Calculated properties

Compound, Symmetry, Case, Functional, Remark, Computed VBM–CBM gap [eV], lab value
magnesium metagermanate, C2/c, -, PBE, -, 2.87, "MgGeO3 (Pbca): optical gap = 5.68 eV (polycrystal, 295 K, diffuse reflectance)"
BC2O, P2221, -, PW91, -, 0.00, -
Ge5Si3, P3m1, at 4 GPa, GFN1-xTB (tight binding), doubtful: the gap is so narrow that the bands may be crossed or inverted, 0.06, -
CsPbClBr2, P4/mmm, at 2 GPa, GW (G₀W₀@PBE), -, 2.49, CsPbClBr2 (phase not stated) at ambient pressure: band gap = 2.57 eV (polycrystal)
δ3-molybdenum mononitride, -, -1% biaxial strain in the (0001) plane, r²SCAN, -, 0.00, "unstrained MoN (hexagonal, ordered, P63mc): band gap = 0 eV (a metal, no gap)"
zinc silicon nitride, R3m, -1.5% uniaxial strain along [11-20], HSE06@PBE, -, 2.18, -
SiAl2, P-3m1, -, PBEsol, -, 0.00, -
Ge5SiP6, Cm, "+2.4% uniaxial strain along [100], other dimensions held", PBE0@PBE, -, 1.29, -
MgZnO2, P-4m2, -2% biaxial strain in the (001) plane, GW (G₀W₀@PBE), -, 3.61, "Mg0.5Zn0.5O (alloy): band gap = 4.5 eV (film, metastable solid solution)"
B1 scandium(III) nitride, -, +1.12% shear strain between [110] and [001], r²SCAN, -, 0.30, "unstrained ScN (rock salt, Fm-3m): band gap = 1.2 eV (ARPES)"
FePtNi2, Pmm2, -3% biaxial strain in the (001) plane, PBE, -, 0.00, -
yttrium sesquioxide, R-3c, -, HSE06, -, 6.08, "Y2O3 (cubic, Ia-3): band gap = 5.6 eV"
thallium indium sulfide-III, P63/mmc, -1% biaxial strain in the (11-20) plane, PBEsol, -, 0.00, unstrained TlInS2 (C2/c): band gap = 2.2 eV (indirect)
TaNb5N6, P-6m2, at 10 GPa, PBE, -, 0.00, -
boron nitride, Fmm2, +4.5% biaxial strain in the (010) plane, GW (G₀W₀@PBE), -, 4.57, "unstrained BN (phase not stated): band gap = 6.4 eV (300 K, indirect)"
Ni2Pd, P-3m1, -, PBEsol, -, 0.00, -
CdNiSe2, R3m, -0.8% biaxial strain in the (0001) plane, PBE, -, 0.00, -
GaAl3N4, P3m1, "+3% biaxial strain in the (0001) plane, other dimensions held", PW91, -, 2.78, "Al0.75Ga0.25N (alloy, wurtzite, P63mc): band gap = 5.25 eV (film, 300 K, deep-UV photoluminescence)"
rock-salt strontium monosulfide, Fm-3m, +3.6% biaxial strain in the (110) plane, PBEsol, -, 2.28, unstrained SrS (Fm-3m): band gap = 4.1 eV
AgGaSeTe, Cc, +2.4% biaxial strain in the (001) plane, GW (G₀W₀@PBE), -, 0.84, -
TaNbO5, C2/m, -, HSE06@PBE, -, 3.66, -
Cr3Fe3GaBi, Pm, -3% uniaxial strain along [100], PBEsol, doubtful, 0.00, -
Co2Ni3Si10, R-3m, +1.5% uniaxial strain along [0001], LDA, -, 0.00, -
MgCdZn2S4, Pm, on the lattice of MgCdZn2Se4, PBE0, -, 3.14, -
YAl2N3, Cmc21, "+2% uniaxial strain along [010], other dimensions held", PBE, -, 2.34, -
AuBiNH, R3m, -, LDA, doubtful: the gap is so narrow that the bands may be crossed or inverted, 0.04, -
Ga3PAs2, Cc, -, HSE06@PBE, -, 1.78, -
CdZnAl4O8, F-43m, -, PBE, -, 3.11, -
Ge3Si3N8, P-6, "+1.5% biaxial strain in the (0001) plane, other dimensions held", HSE06@PBE, -, 4.09, -
Ga4AlAs5, I-4m2, -, PBE, -, 0.45, "Al0.2Ga0.8As (alloy, F-43m): band gap = 1.7 eV (film, host layers of quantum well solar cell)"
antifluorite dimagnesium plumbide, -, at 8 GPa, MS2, -, 0.00, -
HfTi2NbSi8, Pm, -, PBEsol, -, 0.00, -